Q: What does r2SCAN+D4 give for the (010) surface of Cs2TeO2F4 (space group C2/m) (6.3 Å film)?
A: The electron affinity is 1.70 eV.

Q: What does r2SCAN+SOC give for the V_Zr^{0} defect in Zr3PtCu2Al3 (space group P31m, No. 157) (27 atoms per supercell)?
A: The density of states within about 0.4 eV of the Fermi level is 0.589 states/eV per atom.

Q: What does N12 give for the Sn_Te defect in stannite-type Cu2CdGeTe4 (1-in-16 replacement)?
A: The calculated gap between filled and empty levels is 0.000 eV.

Q: What does r²SCAN give for the In_Te^{0} defect (site 1 of 3) in ordered InTe0.375Se0.25S0.375 (space group Cm, No. 8) (vs. pure elements, 48 atoms/cell)?
A: The defect formation energy is 0.36 eV.

Task: estimate the HSE result for the (110) surface of Ba5Ga2Bi5 (space group C2/m) (13.4 Å film).
Answer: calculated band gap 0.00 eV

Task: estimate the MACE-MPA-0 (machine-learned potential) result for the Mo_Nb^{0} defect in NbW5Mo2 (space group I4/mmm, No. 139) (vs. pure elements, 32 atoms/cell).
Answer: defect formation energy 0.20 eV

Task: estimate the DD-PBE0 result for Rb2MgSnTe4 (space group I-42m, No. 121).
Answer: calculated band gap 1.96 eV

Task: estimate the r²SCAN result for the V_Ag^{0} defect (site 3 of 5) in Ag12Zn3Ga (space group P4/mmm, No. 123) (vs. pure elements, 32 atoms/cell).
Answer: defect formation energy 0.62 eV

Task: estimate the r²SCAN result for the V_Ti^{0} defect in TiW3 (space group Fm-3m, No. 225) (W-rich limit, 32-atom supercell).
Answer: defect formation energy 3.55 eV

Task: estimate the HSE result for an isolated sheet of MnAsS4 (space group C2/m, No. 12) (2 layers thick).
Answer: work function 5.68 eV

In experiments on RuB2 (Pmmn), the volume is 8.97 Å³/atom (diffraction).
Q: What does PET-OMat-S (machine-learned potential) give for orthorhombic ruthenium diboride?
A: The volume is 9.0 Å³/atom.

Task: estimate the GGA-PBEsol result for the V_Ga^{0} defect (8-fold site) in Ca2Au4AgGa3 (space group P-4m2, No. 115) (vs. pure elements, 30 atoms/cell).
Answer: defect formation energy 1.38 eV

Q: What does DFT-LDA give for the (100) surface of ZrTiZnGa (space group I-4m2) (4.1 Å film)?
A: The work function is 3.38 eV.

Q: What does r²SCAN give for PtNiRu2 (space group P4mm, No. 99)?
A: The bulk modulus is 282 GPa.

Q: What does GGA-PBEsol give for LaBiIn2O6 (space group Pmn2_1, No. 31)?
A: The mean electron mass is 1.00 m_e.

Q: What does r²SCAN give for ordered Ru2PdNiSi3.5Ge0.5 (space group Cm, No. 8)?
A: The energy of formation is -0.53 eV/atom.

Q: What does r2SCAN+D3(BJ) give for Ga2S5 (space group C2/m, No. 12) (remark: doubtful)?
A: The hole mass (harmonic mean over directions) is 0.905 m_e and the Poisson's ratio (Hill average) is 0.210.

Task: estimate the DFT-LDA result for the V_Al^{0} defect in HfTaAl4 (space group F-43m, No. 216) (24 atoms per supercell).
Answer: density of states within about 0.4 eV of the Fermi level 0.343 states/eV per atom

Q: What does HSE give for the (11-20) surface of KCaSbI6 (space group P312) (3.9 Å film)?
A: The surface energy is 0.14 J/m2.

Task: estimate the r2SCAN-L result for Na3BrI2 (space group I4/mmm, No. 139).
Answer: mean electron mass 0.32 m_e

Q: What does HSE give for the (010) surface of Li2TeS3 (space group P21/c) (5.7 Å film) (remark: doubtful: it includes the strain energy of another functional's geometry)?
A: The surface energy is 0.38 J/m2.

Q: What does GGA-PBEsol give for the Bi_As defect in Hf4C2AsS (space group P-6m2, No. 187) (1-in-4 replacement)?
A: The density of states within about 0.4 eV of the Fermi level is 0.330 states/eV per atom.

Task: estimate the DFT-LDA result for ScAsTe (space group P4/nmm, No. 129).
Answer: density of states within about 0.4 eV of the Fermi level 0.309 states/eV per atom

Q: What does r²SCAN give for a FeBi2(101) slab (space group I4/mcm, No. 140) (thickness t = 6.5 Å) (remark: doubtful: it includes the strain energy of another functional's geometry)?
A: The surface energy is 0.29 J/m2.

Task: estimate the HSE result for the Pt_Pd defect in TaPdCu4 (space group F-43m, No. 216) (1-in-4 replacement).
Answer: substitution energy -0.66 eV

Q: What does r2SCAN+D4 give for Sb substituting for Te (site 6 of 8) in Cd3Zn5Te8 (space group Cm) (1 in 24) (remark: doubtful: it includes the strain energy of another functional's geometry)?
A: The substitution energy is 1.66 eV.

Task: estimate the DFT-LDA result for the Hf_i^{0} defect in hafnium(IV) telluride (space group P6_3mc, No. 186) (24 atoms per supercell).
Answer: density of states within about 0.4 eV of the Fermi level 0.439 states/eV per atom

Q: What does HSE give for a HfPdSi(001) slab (space group Pnma, No. 62) (thickness t = 7.5 Å)?
A: The calculated band gap is 0.00 eV.

Task: estimate the HSE result for Ba2In2Bi2P (space group C2/m).
Answer: calculated band gap 0.00 eV

Task: estimate the r²SCAN result for the Pb_Mn defect in Heusler Co2MnGa (1-in-8 replacement).
Answer: lattice constant a 5.752 Å, mean distance from the doped site to its 8 nearest neighbours 2.539 Å and change in volume per atom 3.964 %

Q: What does GGA-PBEsol give for Co2Zn2Ga (space group P4/mbm)?
A: The elastic constant C33 is 184.0 GPa, the elastic constant C44 is 73.33 GPa, the Poisson's ratio (Hill average) is 0.318, the longitudinal speed of sound in a polycrystal is 5.291 km/s, the transverse speed of sound in a polycrystal is 2.735 km/s and the elastic Debye temperature is 389.9 K.

Q: What does HSE give for Mn4AlC2As (space group P-6m2, No. 187)?
A: The calculated band gap is 0.00 eV.